Calculated properties

formula & symmetry & case & theory & remark & result & lab value \\
\hline
GdRuSi & P4/nmm & - & r2SCAN & - & net magnetic moment μ 2.6 μ_B/atom & saturation moment per atom = 2.133 μB (magnetization) \\
rhombohedral CGa$_{2}$Ti$_{2}$ & R$\bar{3}$m & - & r2SCAN & - & ΔE$_{f}$ -0.6 eV/atom & - \\
(001)-oriented monoclinic Ge$_{2}$S$_{2}$SeTe surface & C2 & - & r2SCAN+rVV10 & - & surface energy 0.5 J/m² & - \\
(001)-oriented tetragonal GeMnTh surface & P4/nmm & - & RPBE & - & RPBE-calculated carbon adsorption energy ΔE_C* 3.13 eV & - \\
(211)-oriented cubic AcPt surface & Pm$\bar{3}$m & - & PBE & - & electron work function 2.7 eV & - \\
tetragonal NbO(PO$_{4}$) (niobium oxide phosphate) & P4/n & - & r2SCAN & - & ⟨γ⟩_Wulff 0.75 J/m²; equilibrium crystal shape (ECS) elongation 1; energy of formation for a particle 5 nanometres in size -2.591 eV/atom & - \\
hexagonal As$_{4}$INaO$_{6}$ & P6/mmm & - & r2SCAN+rVV10 & - & calculated density 4.26 g cm⁻³; decomposition energy (negative if stable) 26 meV/atom; cohesive energy of the solid 3.98 eV/atom & - \\
cubic Ag$_{2}$Br$_{4}$Zn & Fd$\bar{3}$m & - & r2SCAN+rVV10, Reuss's bound at 300 K & - & Reuss bulk modulus K$_{R}$ at 300 K (r2SCAN) 42 GPa & - \\
trigonal C$_{3}$N$_{3}$Y$_{2}$Zr$_{4}$ & P$\bar{3}$m1 & - & r2SCAN & - & calculated density 6.43 g cm⁻³; decomposition energy (negative if stable) 3 meV/atom; cohesive energy of the solid 7.19 eV/atom; DOS at the Fermi level 0.13 per eV per atom & - \\
rhombohedral Al$_{3}$NaO$_{9}$Ti$_{2}$ & R$\bar{3}$ & - & r2SCAN & - & V/N 10 Å³/atom & - \\
Ac2Pt & R-3m & - & r2SCAN & - & ΔE$_{f}$ -0.9 eV/atom & - \\
tetragonal As$_{2}$NdNiRu & P4/nmm & pair: Ni Ru & PET-OMat, in a cluster expansion on structures that the potential relaxed and DFT didn't & - & disordering temperature T$_{dis}$ (MLIP-CE) 3203 K; proportion of antisites at 1000 K predicted by a cluster expansion of machine learning interatomic potential energies 0.5 %; chemical ordering energy from a cluster expansion fitted to a machine-learning potential 75 meV/atom & - \\
sodium-doped SnSe with a dopant concentration of 10^19.9 cm⁻³, grown at 700 °C with anion share 1 and a hydrogen partial pressure of 10^−3 bar & - & - & our DFT code (r2SCAN) & - & base-10 logarithm of the hole concentration per cm³ 20.43; acceptor level E$_{A}$ 0.00104 eV; supersaturation expressed as a chemical potential difference -0.245 eV & - \\
rhombohedral GeNa$_{2}$O$_{6}$Te & R3 & - & r2SCAN & - & calculated density 4.74 g cm⁻³; decomposition energy (negative if stable) -44 meV/atom; cohesive energy of the solid 4.22 eV/atom & - \\
(010)-oriented orthorhombic SbThZr$_{3}$ surface & Cmcm & - & r2SCAN+rVV10 & - & electron work function 4.1 eV & - \\
tetragonal Ca$_{2}$RuSi & P4/nmm & - & r2SCAN+rVV10 & - & net magnetic moment μ 0.0 μ_B/atom & - \\
antiperovskite Ca3SnO & Pm-3m & - & r2SCAN & - & ΔE$_{f}$ -1.8 eV/atom & - \\
orthorhombic As$_{4}$InP$_{10}$Tl & Pnma & - & r2SCAN & - & ΔE$_{f}$ -0.1 eV/atom & - \\
NdSmNi$_{4}$Si$_{4}$ & P4/mmm & - & r2SCAN & - & V/N 15 Å³/atom & - \\
α-NaFeO2-type BiKSe$_{2}$ & - & Sr-on-Bi substitution & a hydrogen-like model (on r2SCAN+rVV10's band mass) & a hydrogen-like estimate & acceptor CTL w.r.t. VBM 0.03 eV; depth ΔE of the deepest defect level from the closer of E$_{c}$ and E$_{v}$ 0.03 eV & - \\
CuSCN & P63mc & (10-10) surface & r2SCAN+rVV10 & - & surface energy 0.2 J/m² & - \\
orthorhombic AlGe$_{14}$O$_{32}$V & Cmmm & - & r2SCAN+rVV10 & - & ΔE$_{f}$ -2.0 eV/atom & - \\
(100)-oriented CsCl-type InY surface & - & - & PBE & - & surface energy 1.1 J/m² & - \\
Ge, doped with 10^18.8 cm⁻³ Ga, grown at 900 °C with 10^−2.5 bar of hydrogen & - & - & VASP (PBEsol) & an upper limit & log₁₀ of the charge carried by compensating defects in e per cm³ 12 & - \\